DFT-LDA predicts that Tl2VCS (P-6m2) (spins alternating (0001) planes) (remark: doubtful) has a magnetic moment of 0.0 μ_B/atom.

GGA-PBE predicts that LuScFe<sub>4</sub>O<sub>8</sub> (C2/m, #12) (remark: not the ground state) has a magnetic moment of 1.3 μ_B/atom.

GGA-PBEsol gives FePt<sub>3</sub> (P4/mmm, #123) ((001) biaxial strain, ε = +0.5%) a magnetic moment of 0.0 μ_B/atom. In the lab, unstrained Fe0.25Pt0.75 (alloy, Fm-3m) shows a saturation moment per atom of 0.94 μB (4.2 K, magnetization).

WC gives a two-dimensional crystal of CrPCl (uniaxially strained in-plane by +3%, normal to a shortest lattice vector) a magnetic moment of 0.7 μ_B/atom.

GGA-PBE predicts that CoCu (P-6m2) (+1.6% uniaxial strain along [11-20]) has a magnetic moment of 0.8 μ_B/atom.

GGA-PBEsol gives Mn<sub>5</sub>FeSn<sub>2</sub> (Amm2, #38) (under 15 GPa pressure) a magnetic moment of 1.2 μ_B/atom.

PW91 gives Ba<sub>2</sub>CuSe<sub>3</sub> (P-6, #174) a magnetic moment of 0.1 μ_B/atom.

PBE+U predicts that K2MgFeF6 (Cmmm) has a magnetic moment of 0.4 μ_B/atom.

WC gives PdCo<sub>3</sub> (R-3m, #166) ((0001) biaxial strain, ε = -2.25%) a magnetic moment of 1.3 μ_B/atom.

PBE+U gives AgCoGe<sub>2</sub>O<sub>6</sub> (C2/c, #15) a magnetic moment of 0.0 μ_B/atom.

MS2 predicts that FeCo<sub>2</sub>Ni (P4/mmm, #123) has a magnetic moment of 1.6 μ_B/atom.

revPBE predicts that NbWV<sub>2</sub>O<sub>8</sub> (P2/m, #10) has a magnetic moment of 0.3 μ_B/atom.

PW91 gives a sheet of HfVS2Se2 a magnetic moment of 0.2 μ_B/atom.

DFT-LDA predicts that CoNiCuAl (I-4m2, #119) has a magnetic moment of 0.2 μ_B/atom.

rSCAN predicts that Cr<sub>2</sub>PAs (P-6m2, #187) has a magnetic moment of 1.3 μ_B/atom.

GGA-PBE gives CoNiAl2 (P2/m) (+1.5% biaxial strain in the (010) plane, other dimensions held) a magnetic moment of 0.2 μ_B/atom.

r²SCAN gives RbCuScN<sub>2</sub> (P-4m2, #115) a magnetic moment of 0.2 μ_B/atom.

r²SCAN+rVV10 gives FeNbAs<sub>2</sub>Cl<sub>2</sub> (P-6m2, #187) ((0001) biaxial strain, ε = +2%) a magnetic moment of 0.3 μ_B/atom.

DFT-LDA gives Fe<sub>3</sub>Zn (Pm-3m, #221) a magnetic moment of 1.4 μ_B/atom.

PBE+U predicts that BaNi<sub>2</sub>Nb<sub>2</sub>O<sub>9</sub> (Cmc2<sub>1</sub>, #36) has a magnetic moment of 0.1 μ_B/atom.

GGA-PBEsol predicts that NbFeCo<sub>3</sub>Cu<sub>3</sub> (P-4m2, #115) has a magnetic moment of 0.6 μ_B/atom.

PBE+U gives pyroxene CaMnGe<sub>2</sub>O<sub>6</sub> a magnetic moment of 0.0 μ_B/atom.

WC gives MnFeAlAs (P2<sub>1</sub>, #4) ([100] axis strained by +2%, remaining dimensions unchanged) a magnetic moment of 0.8 μ_B/atom.

r²SCAN gives CrMn2GaN (P4/mmm) (remark: doubtful) a magnetic moment of 0.7 μ_B/atom.

GGA-PBEsol gives Fe<sub>3</sub>PtNi<sub>4</sub> (P4/mmm, #123) a magnetic moment of 1.4 μ_B/atom.

PW91 predicts that CdMnTe2 (P3m1) (remark: not the ground state) has a magnetic moment of 1.2 μ_B/atom.

GGA-PBEsol predicts that PtPdNi<sub>2</sub> (R3m, #160) has a magnetic moment of 0.5 μ_B/atom.

GGA-PBE predicts that Ni<sub>3</sub>Fe (R-3m, #166) ([0001] axis strained by -3.6%, remaining dimensions unchanged) has a magnetic moment of 1.1 μ_B/atom. Experiment gives unstrained Ni3Fe (Cu3Au type, Pm-3m) a saturation moment per atom of 1.2 μB (0 K, ordered state).

r²SCAN predicts that tetracobalt nitride (P-43m, #215) has a magnetic moment of 1.1 μ_B/atom.

GGA-PBE gives WVSe<sub>2</sub>Te<sub>2</sub> (P3m1, #156) (fixed WMoSe<sub>2</sub>Te<sub>2</sub> cell) a magnetic moment of 0.1 μ_B/atom.

GGA-PBE predicts that Lu<sub>2</sub>Fe<sub>2</sub>CoSi<sub>5</sub> (Ibam, #72) has a magnetic moment of 0.0 μ_B/atom.

DFT-LDA predicts that Hf<sub>2</sub>NbTiO<sub>8</sub> (Pmm2, #25) has a magnetic moment of 0.0 μ_B/atom.